DFT results

## B4Al2PSb5 (space group P3m1, no. 156)
PBEsol results
lowest Γ-point phonon frequency excluding acoustic modes (imaginary reported as negative): 35.61 cm⁻¹

## beta-cobalt pyroarsenate, 15 GPa
HSE06 results
maximum site-projected spin moment: 2.681 μB

## LiMgP (space group R-3m, no. 166)
PBEsol results
bulk modulus K: 51 GPa

## Ta4SiC (space group P2/m)
HSE06 results
theoretical band-gap energy: 0.00 eV

## SrCuSn (space group P4/nmm, no. 129)
r²SCAN results
density of states N(E) averaged over approximately E_F ± 0.2 eV: 0.492 states/eV per atom
isotropically averaged Drude plasma energy: 3.927 eV
free-carrier plasma energy in the ab plane: 4.707 eV
intraband plasma frequency ω_p (E ∥ c): 1.393 eV
⟨ρλ⟩ (orientational average): 18.97 10⁻¹⁶ Ω m²
in-plane ρλ product: 13.24 10⁻¹⁶ Ω m²

## ZrSe5 (space group Cmcm, no. 63)
PET-OMAD-S+D3(BJ) (machine-learned potential) results
cell volume per atom: 23.5 A^3/atom

## Al2Ga2As3Sb (space group Amm2, no. 38)
r2SCAN+SOC results
directionally averaged hole effective mass (harmonic mean): 0.160 mₑ

## NaBaOH (space group P4/nmm, no. 129)
PBEsol results
cell volume per atom: 16.8 A^3/atom

## Zn4SeS2Te (space group I-4, no. 82)
r²SCAN results
static dielectric constant: 9.6

## ordered TaGe0.5Si1.5 (space group P4/nmm, no. 129)
HISS results
theoretical band-gap energy: 0.00 eV
experiment: TaGe0.5Si1.5 (alloy): band gap = 0 eV (metallic, no gap)

## Ti4C5 (space group I4/m, no. 87)
PBEsol results
remark: without LO-TO splitting
highest-frequency Γ mode without LO–TO splitting: 616 cm⁻¹

## Cs2CuAuCl6 (space group I4/mmm)
PBEsol results
directionally averaged hole effective mass (harmonic mean): 0.303 mₑ
modulus of rigidity (Hill average): 9.41 GPa
E_Hill: 23.90 GPa
elastic modulus C11: 34.43 GPa
elastic modulus C12: 13.34 GPa
elastic modulus C13: 7.26 GPa

## Ba3PtO4 (space group I4/mmm), +1% biaxial strain in the (001) plane
PBEsol results
theoretical band-gap energy: 1.75 eV

## ZnZr6Sn (space group P-6m2)
PBEsol results
remark: doubtful
300 K lattice-scattering resistivity in the basal plane: 92.37 μΩ·cm
phonon contribution to the c-axis resistivity at 300 K: 57.77 μΩ·cm
electron-phonon coupling parameter: 0.234
mean free path l_e of conduction electrons at 300 K: 6.314 nm

## KCdTlCl6 (space group P312, no. 149)
DSH results
theoretical band-gap energy: 5.65 eV

## BiSb3SeTe5 (space group Pm, no. 6)
r2SCAN+D3(BJ) results
lowest Γ-point phonon frequency excluding acoustic modes (imaginary reported as negative): 37.52 cm⁻¹

## YAlO3 (space group P21/m)
PBEsol results
lowest Γ-point phonon frequency excluding acoustic modes (imaginary reported as negative): 91.22 cm⁻¹
average high-frequency dielectric constant: 3.365
static refractive index n(0) averaged over directions: 1.834
experiment: YAlO3 (Pnma): refractive index = 1.95 (single crystal, at 370 nm, Ce-activated); YAlO3 (orthorhombic distorted perovskite (Pbnm), Pnma): electronic permittivity = 3.7 (single crystal, along c, 300 K, spectroscopic ellipsometry)

## YAgSe2 (space group P2/m, no. 10), same cell size and shape as YAgS2
LDA results
theoretical band-gap energy: 0.53 eV

## boron phosphide (BP) (space group P63/mmc, no. 194), 2 GPa
mBEEF results
density of states N(E) averaged over approximately E_F ± 0.2 eV: 0.221 states/eV per atom
Fermi-surface average of v_F: 11.06 10⁵ m/s

## SrHN (space group Cmcm, no. 63)
AFQMC results
cohesive energy of the solid: 3.737 eV per atom

## Mn2AlGe (space group I4mm), +2% uniaxial strain along [110]
HSE06 results
Fermi-surface average of v_F: 3.661 10⁵ m/s
energy difference ΔE with respect to the unstrained lattice: 4.715 meV per atom
uniaxial tensile stress (negative in compression): 5.769 GPa

## CuHg2AlS4 (space group I-4, no. 82)
PBEsol results
modulus of rigidity (Hill average): 23.90 GPa
E_Hill: 64.68 GPa
elastic modulus C11: 94.15 GPa
elastic modulus C12: 64.84 GPa
elastic modulus C13: 63.40 GPa

## Ta2Co3Ni (space group R-3m)
PBEsol+SOC results
remark: doubtful: it includes the strain energy of another functional's geometry
ΔE_mix vs. Fd-3m TaCo2 and Fd-3m TaNi2: -19.59 meV per atom

## GeSi8C (space group R3m)
HSE12s results
density of states N(E) averaged over approximately E_F ± 0.2 eV: 0.022 states/eV per atom

## SrPbN2 (space group I-42d, no. 122)
LDA results
remark: doubtful: it includes the strain energy of another functional's geometry
formation energy from the elements: -0.18 eV per atom

## Ba3Se2Te (space group P-3m1)
GLLB-SC results
directionally averaged hole effective mass (harmonic mean): 0.621 mₑ

## ordered Cd0.8Hg0.2S (space group I-4m2, no. 119)
MS1 results
theoretical E_g (direct): 1.083 eV

## methane (CH4) (space group I-43m, no. 217)
PET-OMat-S+D3(BJ) (machine-learned potential) results
lowest Γ-point phonon frequency excluding acoustic modes (imaginary reported as negative): 177.9 cm⁻¹

## cubic barium zirconate (space group Pm-3m, no. 221)
TASK results
theoretical E_g (direct): 4.606 eV
experiment: smallest direct gap = 4.86 eV (cubic perovskite, UV-visible transmittance)

## ordered Sr0.5Ca0.5Se2 (space group P2/c, no. 13)
r²SCAN results
lowest Γ-point phonon frequency excluding acoustic modes (imaginary reported as negative): 27.24 cm⁻¹

## Ag3PSe4 (space group P-43m, no. 215)
WC results
cell volume per atom: 24.4 A^3/atom

## TaNbSb2O10 (space group Amm2, no. 38)
HSE06 results
cell volume per atom: 16.8 A^3/atom